{"formula": "In3Al5P8", "sg": "Cm", "case": "Se_P (site 8 of 8), substitution level 1/16", "xc": "r2SCAN", "computed largest gap near E_F [eV]": 1.621, "computed occupied-unoccupied gap [eV]": 0.000}
{"formula": "RbBiF6", "sg": "R-3", "case": "biaxially strained by +2% in the (0001) plane", "xc": "HSE06@PBE", "computed largest gap near E_F [eV]": 5.213, "computed occupied-unoccupied gap [eV]": 4.968}
{"formula": "Na2CO3", "sg": "P-1", "case": "neutral Va_C, 36-atom supercell", "xc": "r²SCAN+D3(BJ)", "computed largest gap near E_F [eV]": 3.523, "computed occupied-unoccupied gap [eV]": 3.523}
{"formula": "GeS2", "sg": "C2/m", "xc": "HSE06@PBE", "computed largest gap near E_F [eV]": 2.992, "computed occupied-unoccupied gap [eV]": 2.992, "measured": "GeS2 (amorphous): optical gap 3.2 eV (298 K, approximate)"}
{"formula": "Cd6SSe5", "sg": "Cm", "case": "Cl_Se (site 2 of 5), 20% Cl doping", "xc": "WC", "computed largest gap near E_F [eV]": 0.374, "computed occupied-unoccupied gap [eV]": 0.000}
{"formula": "Zr3Si3N8", "sg": "R3", "xc": "PBE", "computed largest gap near E_F [eV]": 2.482, "computed occupied-unoccupied gap [eV]": 2.482}
{"formula": "In3GaAl2P6", "sg": "P3m1", "case": "neutral Va_P (site 3 of 6), 36-atom supercell", "xc": "PBEsol+D3(BJ)", "remark": "doubtful", "computed largest gap near E_F [eV]": 0.413}
{"formula": "defect chalcopyrite HgGa2S4", "xc": "PBEsol", "computed largest gap near E_F [eV]": 1.603, "computed occupied-unoccupied gap [eV]": 1.603, "measured": "band gap 2.84 eV (defect chalcopyrite, 298 K)"}
{"formula": "Ga2AlN3", "sg": "P3m1", "case": "C_N (next to 3 Al and 1 Ga), substitution level 1/12", "xc": "HSE06", "computed largest gap near E_F [eV]": 2.417, "computed occupied-unoccupied gap [eV]": 0.000, "total spin magnetic moment of the cell [Bohr magnetons]": 1, "maximum site-projected spin moment [Bohr magnetons]": 0.326, "measured": "Ga2AlN3 (alloy, P63mc): band gap 4.09 eV (film, photoluminescence peak)"}
{"formula": "HfSnSi2O8", "sg": "I-4m2", "case": "Sb_Si (site 2 of 2), substitution level 1/6", "xc": "HSE06@PBE", "computed largest gap near E_F [eV]": 1.832, "computed occupied-unoccupied gap [eV]": 1.272, "total spin magnetic moment of the cell [Bohr magnetons]": 1, "maximum site-projected spin moment [Bohr magnetons]": 0.193}
{"formula": "rutile-type ZrO2", "sg": "P42/mnm", "case": "neutral Va_Zr, 24-atom supercell", "xc": "r²SCAN+rVV10", "computed largest gap near E_F [eV]": 2.187, "computed occupied-unoccupied gap [eV]": 0.491, "measured": "undoped ZrO2 (P21/c): band gap 5.5 eV"}
{"formula": "InGaSc2N4", "sg": "P3m1", "xc": "LDA", "computed largest gap near E_F [eV]": 1.547, "computed occupied-unoccupied gap [eV]": 1.547}